Simulation summary

Ni21Ga7B (space group R-3, rhombohedral)
functional: DFT (r2SCAN)
ΔEf: -0.28 eV per atom

MnInN2 (space group I-42d, tetragonal)
functional: DFT (r2SCAN)
net magnetic moment μ: 1.00 μB per atom

(010) Ni7V16O48 surface (space group P-1, triclinic), on: anion
functional: r²SCAN+U
anion-site hydrogen adsorption energy ΔE_ads: -2.72 eV

In (space group P4/mmm, tetragonal)
functional: r²SCAN+rVV10
cell volume per atom: 27.4 Å3/atom
measured: In (I4/mmm): volume 26.02 Å³/atom (diffraction)

Ba2Ti2Si2O (space group I4/mmm, tetragonal)
functional: DFT (r2SCAN)
cell volume per atom: 26.0 Å3/atom

Li7BiS2 (space group C2/m)
functional: r²SCAN+rVV10
bulk modulus B: 34 GPa

Ta4Pt3Se6S8 (space group P-3, trigonal)
functional: DFT (r2SCAN)
remark: the magnetic order is undecided
maximum local moment m_max: 0.28 μB
net magnetization: 0.06 T
magnitude of the spin polarisation P at the Fermi energy: 45 %

(110) L21 Co2CrGe surface
functional: DFT (r2SCAN)
surface energy per unit area: 2.22 J m-2

Mg3ZnO4 (space group P63/mmc, hexagonal)
functional: a search for surface states (r²SCAN)
computed total in-gap energy width of surface states: 0.04 eV
computed energy by which filled surface states extend into the bandgap: 0.00 eV
computed extent of unoccupied surface states into the band gap: 0.04 eV

NaGdI4 (space group P2/m, monoclinic)
functional: hybrid DFT (HSE06)
computed direct band gap: 3.42 eV

Ti2FeCo3GaGe (space group P3m1, trigonal), neutral Fe monovacancy (VFe)
functional: DFT (r2SCAN)
M_tot(with vacancy) − M_tot(pristine): 2.68 μB

WN (space group Pm-3m, cubic)
functional: DFT (r2SCAN)
smallest principal plasma frequency: 5.46 eV
maximum plasma frequency over all directions: 5.46 eV
ωp,a: 5.46 eV
Drude plasma frequency for E ∥ b: 5.46 eV
c-axis plasma energy ħω_p: 5.46 eV
rms Fermi velocity: 7.15 10⁵ m/s